[r²SCAN] Sc3SiB4 (No. 47): B_0 = 160 GPa
[r²SCAN] intermetallic BaRh4Al4 (No. 123): B_0 = 85 GPa
[r²SCAN] Li2ZrN2 (P-3m1): B_0 = 143 GPa
[r²SCAN] nickel copper tin antimonide Ni7Cu4Sn3Sb5 (No. 38): B_0 = 121 GPa
[r2SCAN+rVV10] BiAsTe3 (P21/m): B_0 = 30 GPa
[r²SCAN] NaGaSi2O6 clinopyroxene: B_0 = 130 GPa; vs measured: bulk modulus = 122 GPa (clinopyroxene, 300 K)
[r²SCAN] FeRuAl4 (F222): B_0 = 147 GPa
[r2SCAN+rVV10] HgZn3Se3S (Cm): B_0 = 67 GPa